First-principles data

Experimentally, unstrained MoP (P-6m2) has a highest zone-centre phonon of 409 cm⁻¹ (single crystal, Raman at room temperature). When MoP [P-6m2] (+2% biaxial strain in the (10-10) plane, other dimensions held) is calculated with SevenNet-l3i5 (machine-learned potential) (remark: without LO-TO splitting), the ω$_{max}$(Γ) is 352 cm^-1.

When AlC$_4$SiTa$_6$ [P$\bar{6}$m2, no. 187] is calculated with MACE-MPA-0 (machine-learned potential), the C$_{44}$ is 170.7 GPa.

As measured, O2Zr (monoclinic, P21/c) at ambient pressure has a smallest direct gap of 5.3 eV (electron energy loss spectroscopy). We ran GGA-PBE on cubic O$_2$Zr [Fm$\bar{3}$m, no. 225] (under 16 GPa pressure) and found that its calculated lowest direct bandgap is 3.962 eV.

When BaHf$_2$O$_6$Sn [Pmm2, no. 25] is calculated with GGA-PBEsol, the cell volume per atom is 14 A^3/atom.

Experiment gives S (amorphous, glassy) a Poisson's ratio of 0.379 (273 K). When S [P3121] is calculated with PBE+D3(BJ), the C$_{13}$ is 11.32 GPa, the C$_{33}$ is 122.3 GPa, the C$_{44}$ is 11.93 GPa and the Hill-averaged Poisson ratio is 0.258.

When alpha-LiH2N [I-4] (-4.5% biaxial strain in the (110) plane) is calculated with r2SCAN+D4 (remark: doubtful), the directional harmonic mean hole mass ⟨1/m$_h$*⟩⁻¹ is 4.318 m_e.

When Sc3Al2InN6 [P31m] is calculated with GGA-PBEsol, the cell volume per atom is 13 A^3/atom.

We ran MS2 on Li2TaNbO6 [P4/m] (remark: doubtful) and found that its directional harmonic mean hole mass ⟨1/m$_h$*⟩⁻¹ is 1.760 m_e.

In experiments on F2Sn (P212121), the volume is 18.11 Å³/atom (diffraction). When F$_2$Sn [Fm$\bar{3}$m, no. 225] is calculated with GGA-PBEsol, the cell volume per atom is 16 A^3/atom.

We ran r2SCAN+rVV10 on CGe$_2$Si [P$\bar{6}$m2, no. 187] and found that its density of states within about 0.2 eV of the Fermi energy is 0.175 states/eV per atom and its average Fermi velocity is 3.482 10⁵ m/s.

When CoNiW$_2$ [Pmmm, no. 47] ((001)-plane biaxial strain: +0.75%) is calculated with SevenNet-0 (machine-learned potential), the E$_{strain}$ is 1.465 meV per atom and the average in-plane stress (σ$_{xx}$ + σ$_{yy}$)/2 (tensile > 0) is 2.416 GPa.

We ran LDA on Ga$_2$InN$_3$ [Cmc2$_1$, no. 36] and found that its effective mass of electrons is 0.11 m_e.

We ran GGA-PBEsol on a sheet of S$_3$Sb$_2$ (biaxial strain ε$_∥$ = +0.8%) and found that its calculated band-gap energy is 1.2 eV.

We ran GGA-PBE on C$_3$NbSi$_2$ [Imm2, no. 44] and found that its theoretical density is 4.369 g/cm³, its average nearest-neighbor distance ⟨d$_{NN}$⟩ is 1.938 Å, its unit-cell edge length a is 3.143 Å, its length of lattice vector b is 9.773 Å, its length of lattice vector c is 4.582 Å and its mean Nb-site bond distance (CN = 4) is 2.114 Å.

In experiments on LiPd (Pm-3m), the volume is 13.31 Å³/atom (diffraction). We ran GGA-PBEsol on CsCl-type LiPd [Pm-3m] and found that its cell volume per atom is 13 A^3/atom.

We ran rVV10 on In$_5$SbSe$_2$Te$_7$ [P3m1, no. 156] (at the lattice parameters of Bi$_5$SbSe$_2$Te$_7$) and found that its calculated band-gap energy is 0.0 eV.